Simulation summary

DFT-LDA predicts that Ni incorporated on the Ir sublattice (NiIr) in IrPt$_3$ (Pm-3m) (1/8 substitution) (remark: doubtful: it includes the strain energy of another functional's geometry) has an energy of substitution of -0.4 eV.

r2SCAN meta-GGA gives Y incorporated on the Ta sublattice (YTa) in Ta$_2$O$_5$ (Cmmm) (1/8 substitution) an a-axis length of 3.881 Å, a cell length b of 13.19 Å, a cell parameter along the c axis of 3.881 Å, a mean dopant–neighbour distance over the 6 closest atoms of 2.227 Å and a change in cell volume per atom of 2.596 %.

OFR2 predicts that the (001) IrGeSe surface (P2$_1$) (14.2 Å slab) (remark: doubtful: it includes the strain energy of another functional's geometry) has an E$_{surf}$ of 1.1 J m⁻².

r2SCAN meta-GGA predicts that Pd incorporated on the Cu sublattice (PdCu) (next to 4 Al and 8 Cu) in Cu$_5$Al$_4$ (I4/mmm) (1/15 substitution) has an energy of substitution of -1.3 eV.

DFT (PBEsol) gives a neutral Zr-on-Al antisite (site 1 of 8) in Zr3NbAl12 (P4mm) (64-atom cell) a DOS within ~0.4 eV of E$_F$ of 0.330 states/eV per atom.

HSE06 hybrid DFT predicts that the (100) Ba$_2$SbSnP surface (P2$_1$/m) (22.1 Å slab) has an E$_{vac}$ − E$_{CBM}$ of 2.4 eV.

mBEEF gives Ge substituting for Ga (site 4 of 4) in Ga2S3 (Cm) (1 in 12) (remark: doubtful: it includes the strain energy of another functional's geometry) an energy of substitution of 2.3 eV.

HISS gives the (110) WRu$_2$Zn surface (P4/mmm) (8.6 Å slab) a DOS within ~0.2 eV of E$_F$ of 0.446 states/eV per atom.

DFT (PBEsol) predicts that the (110) Sc$_2$Hf$_2$N$_3$ surface (C2/m) (9.1 Å slab) has a DOS within ~0.2 eV of E$_F$ of 0.598 states/eV per atom.

HISS gives Sn incorporated on the Si sublattice (SnSi) in full-Heusler Co$_2$FeSi (1/8 substitution) a DOS within ~0.4 eV of E$_F$ of 0.108 states/eV per atom, a near-E$_F$ spin polarization of 96.49 %, a total spin moment m$_s$ of the cell of 48 μB and a highest spin moment of any atom of 3.389 μB.

PBEsol+DMFT predicts that Ti substituting for P in BaMnP2S8 (P-3) (1 in 6) has a max. long-lived d moment (PM state) of 3.266 μB and a max. d-shell μ$_{inst}$ of 3.494 μB.

r²SCAN+SOC gives B incorporated on the N sublattice (BN) in Ba$_2$CoAgN (P4/mmm) (1/6 substitution) a DOS within ~0.4 eV of E$_F$ of 0.524 states/eV per atom.

r2SCAN meta-GGA predicts that the (100) Ba$_6$Mg$_2$In surface (Fmmm) (12.1 Å slab) has a nearest-neighbor distance averaged over all atoms of 3.606 Å, a film thickness measured between the outermost atomic centers of 9.340 Å and a shortest interatomic distance of 3.525 Å.

HSE06 hybrid DFT predicts that the (100) BaMg$_2$Sn$_2$ surface (P4/nmm) (9.7 Å slab) (remark: doubtful: it includes the strain energy of another functional's geometry) has an E$_{surf}$ of 0.7 J m⁻².

r²SCAN+SOC predicts that Ti substituting for Ta in TaW7 (P-4m2) (1 in 4) has a DOS within ~0.4 eV of E$_F$ of 0.505 states/eV per atom.

HSE06+D3(BJ) gives an ultrathin sheet of NaOsOCl$_4$ (C2/m) (layer count 2) a computed band gap of 0.0 eV.

HSE06 hybrid DFT gives the (110) MnFe$_2$Co surface (Pmm2) (10.2 Å slab) a computed band gap of 0.0 eV.

HSE12 gives neutral interstitial Ti (Ti$_{i}$) in KNaTiF$_6$ (P312) (27-site supercell) a computed widest DOS gap near the Fermi level E$_F$ of 3.240 eV, a computed occupied-unoccupied gap of 2.953 eV, a total spin moment m$_s$ of the cell of 4 μB and a highest spin moment of any atom of 0.912 μB.

HSE06 hybrid DFT predicts that Nb$_5$Se$_4$ (I4/m) has a DOS within ~0.4 eV of E$_F$ of 0.412 states/eV per atom.

TPSS predicts that Tl₃K₂RbI₆ (No. 12) (remark: doubtful) has a directional harmonic mean hole mass ⟨1/m$_h$*⟩⁻¹ of 1.434 mₑ.

r²SCAN+D3(BJ)-ATM predicts that IrSnSe$_4$ (C2/m) has a DOS within ~0.2 eV of E$_F$ of 0.633 states/eV per atom.

MS0 predicts that a neutral Mg vacancy (site 1 of 2) in MgZnO2 (Pmc21) (32-atom cell) has a computed widest DOS gap near the Fermi level E$_F$ of 1.280 eV and a computed occupied-unoccupied gap of 0.045 eV. In experiments on Mg0.5Zn0.5O (alloy), the band gap is 4.5 eV (film, metastable solid solution).

DFT (PBEsol) predicts that Lu incorporated on the Zr sublattice (Lu$_{Zr}$) in cubic ZrV$_2$O$_7$ (Pa-3) (1/4 substitution) has an energy of substitution of 2.4 eV.

HSE12 predicts that CsK$_2$Cl$_3$ (Immm) has a computed direct band gap of 6.586 eV.

HSE06 hybrid DFT gives the (110) Cu$_2$HgSnS$_4$ surface (Pmn2$_1$) (10.1 Å slab) a computed direct band gap of 1.328 eV. Experiment gives bulk Cu2HgSnS4 (I-42m) a band gap of 0.9 eV (powder, diffuse reflectance).

r2SCAN meta-GGA gives a neutral missing S atom (VS) in Y$_8$GeAs$_4$S$_3$ (R-3m) (32 atoms per supercell, pure elements as reference) a ΔE$_f$ of 5.2 eV.

r²SCAN50 predicts that As substituting for Se in Zn3SSe2 (I-4m2) (1 in 10) (remark: doubtful) has a computed widest DOS gap near the Fermi level E$_F$ of 3.012 eV.

SevenNet-0 (machine-learned potential) gives Zn incorporated on the Pd sublattice (ZnPd) (site 4 of 5) in MnPd$_{14}$Cu (P4/mmm) (1/28 substitution) an energy of substitution of -1.1 eV.

N12 predicts that the (100) Ti$_2$IrSi$_2$ surface (P4/mbm) (6.1 Å slab) has an E$_{surf}$ of 2.7 J m⁻².

r2SCAN meta-GGA predicts that the (110) CsCl-type LaAg surface (15.9 Å slab) has an electron work function of 2.9 eV.

EAM (force field) gives Pt3Au2Cu2 (P-1) a cell volume per atom of 14 A^3/atom.

HSE06 hybrid DFT predicts that the (100) surface of Tl2MnSnTe4 (I-42m) (4.2 Å film) (remark: not the ground state) has a highest spin moment of any atom of 4.647 μB.